Computed values

Calculations on hexagonal ordered Sn$_{1.5}$Ge$_{1.5}$N$_4$ (P-6) with revPBE yield a calculated bandgap of 0.81 eV.
Experimentally, bulk ZnSe0.5Te0.5 (alloy, F-43m) has a band gap of 2.12 eV. With PBEsol+D3(BJ), we obtain for trigonal ordered ZnSe$_{0.5}$Te$_{0.5}$(11-20) surface (P3m1) (film 8.4 angstroms in thickness) a calculated bandgap of 1.90 eV.
Calculations on cubic ordered Sc$_{0.75}$In$_{0.25}$N (P-43m) with DFT-LDA yield a calculated bandgap of 2.31 eV.
Calculations on trigonal ordered GaSe$_{0.5}$S$_{0.5}$ (P-3m1) with PBE+D3(BJ) yield a calculated bandgap of 1.20 eV.
With DFT (PBE), we obtain for orthorhombic ordered Cs$_{0.5}$Rb$_{0.5}$AuSe(010) surface (Amm2) (film 7.2 angstroms in thickness) a calculated bandgap of 1.68 eV.
Calculations on S-phase Al$_2$CuMg(001) surface (film 10.7 angstroms in thickness) with PW91 yield a calculated bandgap of 0.00 eV.
Measurements on GaAlO3 (alloy, R-3c) find a band gap of 6.45 eV (film, XPS energy-loss onset). Calculations on rhombohedral gallium aluminum oxide GaAlO$_3$(0001) surface (R-3) (film 8.9 angstroms in thickness) with HSE06@PBE yield a calculated bandgap of 5.23 eV.
With DFT (PBE), we obtain for half-Heusler SnAuSc(110) surface (film 11.5 angstroms in thickness) a calculated bandgap of 0.00 eV.
With PBE0@PBE, we obtain for a (100)-oriented film of RbC$_2$N$_3$ (thickness t ≈ 9 Å) a calculated bandgap of 6.40 eV.
Calculations on thortveitite-type indium pyrosilicate with vdW-DF2 yield a calculated bandgap of 2.11 eV.
As measured, bulk AlSb (F-43m) has a band gap of 1.6 eV (300 K). With DFT (PBEsol), we obtain for aluminium antimonide(110) surface (film 8.8 angstroms in thickness) a calculated bandgap of 0.76 eV.
Calculations on an ultrathin sheet of orthorhombic aluminum oxide chloride (Pmmn) (3-layer) with HSE06@PBE yield a calculated bandgap of 7.30 eV.
Calculations on In4Te2SeS (Cm) with r2SCAN meta-GGA yield a calculated bandgap of 0.56 eV.
Calculations on tetragonal sodium lanthanum tin oxide NaLaSn$_2$O$_6$ (I-42m) with HSE03 yield a calculated bandgap of 3.38 eV.
With PBE+rVV10L, we obtain for monoclinic lutetium orthotantalate(010) surface (Pc) (film 15.1 angstroms in thickness) a calculated bandgap of 3.81 eV.
With HSE06 hybrid DFT, we obtain for monoclinic ordered Si$_{1.5}$Ge$_{1.5}$N$_4$ (Pm) a calculated bandgap of 4.89 eV.
With HSE06@PBE, we obtain for tetragonal bismuth oxyselenide(101) surface (I4/mmm) (film 7.4 angstroms in thickness) a calculated bandgap of 2.55 eV.
With DFT (PBEsol), we obtain for orthorhombic silver arsenide AgAs$_2$(001) surface (Pnnm) (film 9.1 angstroms in thickness) a calculated bandgap of 0.00 eV.
With DFT (PBE), we obtain for the (11-20) surface of WMoN2 (P63/mmc) (4.2 Å film) a calculated bandgap of 0.00 eV.
In the lab, AlN (P63mc) shows a band gap of 6.2 eV (wurtzite, 300 K, direct). With HSE06@PBE, we obtain for wurtzite AlN (P63mc) a calculated bandgap of 5.72 eV.
Calculations on LaYZr2O7 (Imma) with PW91 yield a calculated bandgap of 3.43 eV.
With DFT (PBE), we obtain for the (100) surface of InAlO3 (C2/m) (18.9 Å film) a calculated bandgap of 2.56 eV.
Experimentally, PbWO4 (I41/a) has a band gap of 3.9 eV (scheelite). With DFT (PBE), we obtain for stolzite (lead(II) tungstate) a calculated bandgap of 3.41 eV.
With PBE+D3(BJ), we obtain for a sheet of Ge2AsP (Cm) (2 layers) a calculated bandgap of 0.81 eV.
Measurements on CdTe (P63mc) find a band gap of 1.47 eV (film, UV-Vis absorption). With HSE06@PBE, we obtain for wurtzite cadmium(II) telluride a calculated bandgap of 1.48 eV.
With r2SCAN meta-GGA, we obtain for monoclinic ordered Ta$_{0.5}$Nb$_{0.5}$MoIr$_2$Si$_2$ (Pm) a calculated bandgap of 0.00 eV.
Calculations on monoclinic ordered Ga$_{0.75}$Al$_{0.25}$P$_{0.5}$As$_{0.5}$(010) surface (Cm) (film 3.9 angstroms in thickness) with HSE06@PBE yield a calculated bandgap of 2.46 eV.
When WSSe (R3m) is measured, the optical gap is 1.77 eV (film, 1 layer, 295 K, micro-photoluminescence peak). Calculations on a sheet of WSSe (R3m) (3 layers) with HSE06@PBE yield a calculated bandgap of 0.99 eV.
In the lab, MoSe2 (3-layer polytype, R3m) shows an optical gap of 1.4 eV (nanostructure, 2 layers, 4 K, photoluminescence). Calculations on 3R-molybdenum(IV) selenide with HSE06@PBE yield a calculated bandgap of 1.15 eV.
Calculations on the (11-20) surface plane of rhombohedral Au$_2$In$_3$Sn intermetallic (R3m) (film 7.0 angstroms in thickness) with DFT (PBEsol) yield a calculated bandgap of 0.00 eV.
With DFT (PBEsol), we obtain for a (001) film of In2Sn (about 7 Å thick ({110} on the underlying tetragonal axes)) a calculated bandgap of 0.00 eV.
Calculations on R8 germanium(10-10) surface (R-3) (9.4 Å thick hydrogen-passivated film) with DFT (PBE) yield a calculated bandgap of 0.31 eV.